Simulation summary

rhombohedral ordered RhSb₁.₅P₁.₅ [R3̄] was studied in r2SCAN meta-GGA, where its net moment equals 0.00 μB per atom. tetragonal ThPa₂U [I4/mmm] was studied in r2SCAN meta-GGA, where its volume equals 25.9 Å³ per atom. Within r²SCAN+U, Cs2LiFeF6 [P-3m1] is found to have a volume of 17.2 Å³ per atom. Measurements on Cs2LiInCl6 (R-3m) find a volume of 28.02 Å³/atom (diffraction). Within r²SCAN+rVV10, trigonal Cs₂LiInCl₆ [P3̄m1] is found to have a volume of 27.8 Å³ per atom.